V<sub>4</sub>CdC<sub>2</sub> (P-3m1, no. 164) by DFT (r2SCAN) => net magnetic moment 0.00 μB/atom
PaAl<sub>3</sub> (Pm-3m, no. 221) by RPA on RPBE's orbitals, for r2SCAN's lowest face => surface energy by the RPA 1.53 J/m²
AcThB<sub>4</sub>C<sub>2</sub> (R-3m, no. 166) by DFT (r2SCAN) => volume 13.2 Å³/atom
Ba<sub>3</sub>Zr<sub>2</sub>S<sub>7</sub> (Pnma, no. 62) by hybrid DFT (HSE06) => calculated band gap 1.58 eV; vs observed: Ba3Zr2S7 (P42/mnm): band gap = 1.28 eV (single crystal, 295 K, photoluminescence peak)
AgUVO<sub>6</sub> (P2<sub>1</sub>/c, no. 14) by hybrid DFT (HSE06) => calculated least direct gap 3.05 eV
HfSn2O6 (P42/mnm) by hybrid DFT (HSE06) => formation energy -2.30 eV/atom
Ag<sub>2</sub>ZnGeTe<sub>4</sub> (I-4, no. 82) by HSE06+D3 => calculated least direct gap 1.05 eV, calculated band gap with spin-orbit coupling 0.83 eV, density 6.17 g/cm³, energy above competing phases 20 meV/atom
Hf5ZrN3 (C2/m) by DFT (r2SCAN) (remark: 51% if the elements aren't told apart) => share of the equilibrium shape on its main form of face 25 %
Ca<sub>2</sub>ScTaO<sub>6</sub> (R3, no. 146) by DFT (r2SCAN) => net magnetic moment 0.00 μB/atom
(100) LaNi<sub>2</sub>As<sub>2</sub> surface (P4/nmm, no. 129), treated as non-magnetic by DFT (r2SCAN) => surface energy 1.02 J/m2
Ca2HfO4 (P4122) by hybrid DFT (HSE06) => calculated band gap 5.94 eV
Cs<sub>3</sub>TiS<sub>3</sub> (P-1, no. 2) by the study of doping limits (r2SCAN, against HSE06's band edges) => n-type doping limit below the conduction-band bottom 0.14 eV, p-type doping limit above the valence-band top -1.03 eV
(101) TiNb<sub>2</sub>Co<sub>2</sub>NiSi<sub>3</sub> surface (Pnma, no. 62), treated as non-magnetic by DFT (r2SCAN) => surface energy 2.67 J/m2
Ba<sub>2</sub>SnB<sub>6</sub>S<sub>12</sub> (R-3, no. 148) by DFT (r2SCAN) => net magnetic moment 0.00 μB/atom
TlNb13O33 (Pmmm) by DFT (r2SCAN) => bulk modulus 73 GPa
Cu5Al25TeS39 (P1) by r2SCAN+rVV10 => volume 20.3 Å³/atom
CsPd<sub>9</sub>Te<sub>4</sub> (I4/mcm, no. 140) by DFT (r2SCAN) => volume 20.0 Å³/atom
(10-1) Sc<sub>2</sub>WC<sub>2</sub> surface (C2/c, no. 15) by DFT (r2SCAN) => surface energy 1.82 J/m2
Cu<sub>2</sub>HgSiO<sub>4</sub> (Pmn2<sub>1</sub>, no. 31) by hybrid DFT (HSE06) => formation energy -1.23 eV/atom
Rb2GeCl4 (Pnma), no spin by r2SCAN+rVV10 => formation energy -1.76 eV/atom
BaLaAu<sub>3</sub>Zn (P2<sub>1</sub>/m, no. 11) by DFT (r2SCAN) => net magnetic moment 0.00 μB/atom
Na<sub>2</sub>Pd<sub>9</sub>Hg (P4/mmm, no. 123) by DFT (r2SCAN) => volume 15.8 Å³/atom
Sr<sub>5</sub>Ge<sub>3</sub> (I4/mcm, no. 140), face: (1 1 2) by DFT (r2SCAN) => surface energy of the lowest termination of (112) 0.61 J/m²
Ca<sub>6</sub>C<sub>32</sub>F<sub>7</sub> (R3, no. 146) by DFT (r2SCAN) => bulk modulus 98 GPa